Task: estimate the DFT-PBE result for ZrMoP (P-62m) (-1.6% biaxial strain in the (0001) plane) (remark: doubtful: it includes the strain energy of another functional's geometry).
Answer: energy difference ΔE with respect to the unstrained lattice 23.04 meV per atom

Task: estimate the DFT (LDA) result for tetragonal zirconium silicon sulfide (ZrSiS) (P4/nmm, no. 129) (+0.5% biaxial strain in the (001) plane) (remark: without LO-TO splitting).
Answer: maximum zone-center phonon frequency (no LO-TO splitting) 359 1/cm
In the lab, unstrained ZrSiS (tetragonal PbFCl-type, P4/nmm) shows a highest zone-centre phonon of 347 cm⁻¹ (single crystal, 300 K, Raman spectroscopy).

Q: What does PET-OMat-S (machine-learned potential) give for Ta3CN2 (Amm2) (+0.8% uniaxial strain along [100])?
A: The volume is 11.8 Å³ per atom.

Q: What does PBE+D3 give for tetragonal ordered InP0.5Sb0.5 (P-4m2, no. 115)?
A: The E_form is -0.15 eV per atom.